Task: estimate the r²SCAN result for ordered In₀.₇₅Ga₀.₂₅Se (space group Cmcm) (cell parameters taken from In₃GaTe₄).
Answer: calculated E_gap 1.20 eV

Task: estimate the HSE06+D3(BJ) result for HfSn2Te6 (space group P-3m1) (+2% biaxial strain in the (0001) plane).
Answer: average DOS within approximately ±0.2 eV of the Fermi level 0.141 states/eV per atom, E_strain 6.262 meV/atom and mean in-plane normal stress in the tension-positive convention 1.729 GPa

Q: What does PET-OMAD-S+D3(BJ) (machine-learned potential) give for In₂GaAl₃P₆ (space group P-4m2)?
A: The B0 is 81 GPa.

Q: What does HSE give for LiHfIrSn (space group F-43m)?
A: The calculated E_gap is 2.34 eV.

Q: What does r2SCAN+D3(BJ)-ATM give for KHI₂ (space group I4/mcm)?
A: The V/N is 33.8 Å^3/atom.

Q: What does GGA-PBEsol give for caesium silver bismuth chloride double perovskite?
A: The V/N is 30.4 Å^3/atom.
Experimentally, it has a volume of 31.43 Å³/atom (293 K, diffraction).

Q: What does AM05 give for B3N2P (space group I-4m2) (+3% uniaxial strain along [100])?
A: The V/N is 7.7 Å^3/atom.

Task: estimate the optB86b-vdW result for ordered CdPbAs₀.₅PSb₀.₅ (space group C2) (remark: doubtful: it includes the strain energy of another functional's geometry).
Answer: ΔHf 0.14 eV/atom

Task: estimate the r²SCAN result for stannite Cu₂HgSiTe₄ (space group I-42m) (uniaxial strain ∥ [100]: +1.6%).
Answer: c 11.77 angstrom, ρ_calc 6.392 g/cm3, mean NN distance 2.599 angstrom, shortest Cu–neighbor distance in the first coordination shell 2.574 angstrom, maximum distance from Cu to its first-shell neighbors 2.578 angstrom and mean transverse normal strain -0.575 %
Experiment gives unstrained Cu2HgSiTe4 (tetragonal, I-42m) c = 11.835 Å and a density of 6.5416 g/cm³ (calculated from X-ray cell).

Task: estimate the r²SCAN result for Cs₂GeF₂Cl₄ (space group I4/mmm) (under 2 GPa).
Answer: calculated E_gap 3.33 eV

Q: What does WC give for HfScZn2 (space group Fm-3m) (on the lattice of HfTiZn2) (remark: without LO-TO splitting)?
A: The highest-frequency Γ mode without LO–TO splitting is 264 1/cm.

Task: estimate the HSE result for Co₂B (dicobalt boride) (space group I4/mcm) (under biaxial strain of -0.8% in the (001) plane) (remark: without LO-TO splitting).
Answer: highest-frequency Γ mode without LO–TO splitting 542 1/cm

Q: What does PET-MAD-S 1.6 (machine-learned potential) give for CaZrGa (space group P4/nmm) (remark: without LO-TO splitting)?
A: The highest-frequency Γ mode without LO–TO splitting is 192 1/cm.

Task: estimate the r²SCAN result for Zr₂TiCu (space group P4/mmm) (under biaxial strain of +3% in the (100) plane).
Answer: average DOS within approximately ±0.2 eV of the Fermi level 0.775 states/eV per atom, mean Fermi velocity ⟨vF⟩ 2.781 10⁵ m/s, E_strain 19.92 meV/atom and mean in-plane normal stress in the tension-positive convention 5.377 GPa

Q: What does r²SCAN give for MgCN₂ (magnesium carbodiimide) (space group R-3m) (uniaxial strain ∥ [0001]: -0.5%)?
A: The E_strain is 0.339 meV/atom and the uniaxial normal stress (compression negative) is -1.858 GPa.

Q: What does mBEEF give for Cu₂HgSnSe₂Te₂ (space group C2)?
A: The average DOS within approximately ±0.4 eV of the Fermi level is 0.125 states/eV per atom.